LiO3 (Imm2): theory against experiment

Volume
- experiment: 9.78 Å³/atom (diffraction)
- calculated, PET-MAD-S 1.6 (machine-learned potential): 9.375 Å³/atom
- calculated, vdW-DF-cx: 9.481 Å³/atom
- calculated, BLYP: 10.3 Å³/atom
- calculated, DFT-r2SCAN: 9.71 Å³/atom
- calculated, MS0: 9.359 Å³/atom
- calculated, DFT-PBEsol: 9.367 Å³/atom
- calculated, DFT (LDA): 8.661 Å³/atom
- calculated, SCAN+rVV10: 9.039 Å³/atom
- calculated, r²SCAN+rVV10: 9.45 Å³/atom
- calculated, DFT-HSE06: 9.482 Å³/atom